Simulation summary

Ta3N5 (space group Cmcm), (001) surface, 5.1 Å film / PBEsol / electron affinity (EA): 4.47 eV
InGaSe2 (space group R3m), sheet, 1 layer / PBE+D3(BJ) (remark: doubtful) / IP: 6.05 eV
Ni1 Pt1 Ru2 (space group Cm), (010) surface, slab thickness = 6.6 Å / PBEsol / E_vac − EF: 4.81 eV
alpha-KHF2 (space group I4/mcm) / PET-MAD-S 1.6 (machine-learned potential) / E_form: -2.44 eV atom⁻¹; vs measured: formation enthalpy = -927.8 kJ/mol, or -2.404 eV/atom (298.15 K, evaluated thermochemical table)
3C-SiC (space group F-43m), (110) surface, 6.2 Å film, hydrogen-capped / HSE06 / calculated minimum vertical band gap: 3.441 eV; vs measured: bulk SiC (3C, F-43m): smallest direct gap = 6.0 eV (298 K)
Al1 As2 In5 P4 (space group P3m1) / r2SCAN / length of lattice vector a: 4.163 Å / lattice parameter c: 20.53 Å
Al1 Ga1 O3 (space group Cm), neutral Al-on-Ga antisite (4-fold site), 30-atom supercell, elemental reference states / MACE-MPA-0 (machine-learned potential) / E_f: -2.87 eV
β-Nb2N, (10-10) surface, slab thickness = 13.7 Å / r2SCAN (remark: doubtful: it includes the strain energy of another functional's geometry) / E_surf: 2.86 J m-2
C1 Hf1 N1 Zr1 (space group R3m), Zr-site Bi, 25% Bi doping / PBE / near-Fermi-level density of states (DOS, window half-width ≈ 0.4 eV): 0.209 states/eV per atom
Hf1 O2 (space group P4_2/nmc), (100) surface, slab thickness = 7.1 Å / HSE06@PBE / calculated band gap Eg: 5.52 eV; vs measured: Hf1 O2 (phase not stated): band gap = 6.0 eV (gate dielectric)
As1 B1 Ca1 (space group C2/m), (010) surface, slab thickness = 5.3 Å / PBEsol / E_vac − EF: 3.23 eV
AgAl3 (space group P2/c), (001) surface, 12.1 Å film / r2SCAN / calculated band gap Eg: 0.00 eV